Simulation summary

## Zr2Nb2SnGe (Cmcm)
PBEsol results
formation energy from the elements: -0.58 eV/atom

## AlInMo2O8 (P-3m1)
DD-r2SCANH results
calculated smallest valence-to-conduction band gap at the same k-point: 5.302 eV

## ZrNiCuAl (F-43m), +1.5% biaxial strain in the (001) plane, other dimensions held
HSE06 results
calculated band gap: 0.00 eV

## AlCuMo5Ru (Pmm2)
PET-OMat-S (machine-learned potential) results
remark: without LO-TO splitting
top zone-centre optical mode: 359 1/cm

## 15R-SZn, (0001) biaxial strain, ε = +1.5%
PET-MAD-S 1.6 (machine-learned potential) results
remark: doubtful: a label or description may not fit the structure that was computed
direction-averaged lattice contribution to the thermal conductivity at 300 K: 29.03 W/(m K)
κ_L perpendicular to c at 300 K: 30.87 W/(m K)
c-axis component of the lattice thermal conductivity tensor at 300 K: 25.35 W/(m K)
mean κ_lat of the monoisotopic crystal at T = 300 K: 31.47 W/(m K)
measured: unstrained SZn (phase not stated): thermal conductivity = 0.26 W/(cm K) (300 K); unstrained SZn (wurtzite, P63mc): thermal conductivity = 27 W/(m K) (in the basal plane); unstrained SZn (zincblende, F-43m): thermal conductivity = 26.4 W/(m K) (273 K, mineral)

## B2Nb3 (P4/mbm)
PBEsol results
remark: without LO-TO splitting
top zone-centre optical mode: 657 1/cm

## CK2N2 (C2/m)
HSE06 results
density ρ: 2.142 g/cm3
average nearest-neighbor distance: 1.855 Å
a: 5.795 Å
cell length b: 5.735 Å
length of lattice vector c: 5.843 Å
β (conventional cell): 109.3 deg
measured: a = 5.788, b = 5.703, c = 5.786 Å (powder X-ray diffraction, on the paper's own axes)

## wurtzite BP (P63mc)
vdW-DF3-opt2 results
mean atomic volume: 11.7 Å³ per atom
measured: BP (F-43m): volume = 11.68 Å³/atom (diffraction)

## LuMn2Sb2 (P-3m1)
PBEsol results
remark: without LO-TO splitting
top zone-centre optical mode: 225 1/cm

## As3ScSe6 (R3m)
mBEEF results
m_e*: 0.20 m0

## Mg2TiRh4In (P4/mmm)
r2SCAN results
ρ(300 K): 6.7 μΩ cm

## BaMo2O8Pb (I-4)
TASK results
reciprocal of the direction-averaged inverse hole effective mass: 2.518 m0

## Ba2Au2In (Immm)
r2SCAN results
total EPC strength λ: 0.539
mean free path of electrons at 300 K: 4.364 nm

## TiAl3-type Pd3V, (001) biaxial strain, ε = -1%
MACE-MPA-0 (machine-learned potential) results
mean atomic volume: 14.7 Å³ per atom
measured: unstrained Pd3V (I4/mmm): volume = 14.34 Å³/atom (diffraction)

## H3LiMg (R3c), shear strain of +0.75% between the [11-20] and [1-100] directions
r2SCAN results
E(ε) − E(0): 0.058 meV/atom
shear stress σ_s: 0.263 GPa

## GeHfRu2 (Fm-3m)
PET-OMAD-S (machine-learned potential) results
isotropic aggregate V_P: 5.401 km/s
polycrystalline shear wave velocity: 2.957 km/s
Debye temperature (elastic): 400.0 K

## Al2CuTa (P4/mmm)
LDA results
mean atomic volume: 14.2 Å³ per atom

## PtPd (I41/amd)
WC results
D(E) averaged from about 0.2 eV below to about 0.2 eV above E_F: 1.954 states/eV per atom
⟨v_F⟩: 2.791 10⁵ m/s

## Cd4SSeTe2 (R3m), (0001) biaxial strain, ε = +0.5%
PBEsol results
remark: without LO-TO splitting
top zone-centre optical mode: 263 1/cm

## Al4As2InP3 (I-4m2)
HSE06 results
compression modulus: 81 GPa

## VSbO5 (C2/c)
HSE06 results
lowest Γ-point phonon frequency excluding acoustic modes (imaginary reported as negative): 37.53 1/cm

## AlAs2Ga2InN2 (Pm), (001) biaxial strain, ε = +3%
HSE06 results
mean atomic volume: 17.9 Å³ per atom

## PtS4Se2Sn2 (C2/m)
rMS-RPBEl results
m_e*: 0.36 m0

## AsNi3Zn2 (R-3m)
PBEsol results
formation energy from the elements: -0.19 eV/atom